Calculated properties

## K3Y3ZrTe8 (R-3m)
r²SCAN+rVV10 results
volume per atom: 36 Å^3/atom

## trigonal Mn2RhTe6 (P-31m)
r²SCAN+rVV10 results
volume per atom: 26 Å^3/atom

## tetragonal CrF4In2 (I4/mmm)
r²SCAN+U results
volume per atom: 17 Å^3/atom

## orthorhombic Co5La12Sn (Immm)
r2SCAN meta-GGA results
volume per atom: 28 Å^3/atom

## CsAgPb2Cl6 (P1)
r²SCAN+rVV10 results
volume per atom: 31 Å^3/atom

## orthorhombic BMoNi (Pnma)
r2SCAN meta-GGA results
volume per atom: 10 Å^3/atom

## orthorhombic Nb2SbZr (Cmcm)
r2SCAN meta-GGA results
volume per atom: 20 Å^3/atom

## tetragonal CaCl6PbSr (P42nm)
r²SCAN+rVV10 results
volume per atom: 31 Å^3/atom

## monoclinic Ca2Pt2Sc (C2/c)
r2SCAN meta-GGA results
volume per atom: 24 Å^3/atom

## monoclinic Au2Ga2PtSn2 (C2/m)
r2SCAN meta-GGA results
volume per atom: 20 Å^3/atom

## Na3YbTa4O12 (Pm)
r2SCAN meta-GGA results
volume per atom: 12 Å^3/atom

## monoclinic F7Li2Pa (C2/c)
r2SCAN meta-GGA results
volume per atom: 12 Å^3/atom

## monoclinic C5H6O2S3Se (P21/c)
r²SCAN+rVV10 results
volume per atom: 12 Å^3/atom
experiment: volume 12.50 Å³/atom (diffraction)

## cubic Cu4InMn (F-43m)
r2SCAN meta-GGA results
volume per atom: 14 Å^3/atom

## rhombohedral Al3PdSr2 (R-3m)
r2SCAN meta-GGA results
volume per atom: 22 Å^3/atom

## cubic CuInNiPt (F-43m)
r2SCAN meta-GGA results
volume per atom: 14 Å^3/atom